Computed values

rigid-ion Morse (force field) predicts that geikielite (MgO$_3$Ti) in R$\bar{3}$ has an elastic constant C44 of 56.65 GPa, a Poisson's ratio (Hill average) of 0.293, a longitudinal speed of sound in a polycrystal of 8.454 km/s, a transverse speed of sound in a polycrystal of 4.571 km/s and an elastic Debye temperature of 692.1 K. In the lab, it shows a longitudinal speed of sound of 8.38 km/s (ilmenite structure, polycrystal), a transverse speed of sound of 4.49 km/s (ilmenite structure, polycrystal) and a Debye temperature of 687 K (from elastic constants, from the density and sound velocities measured by Liebermann).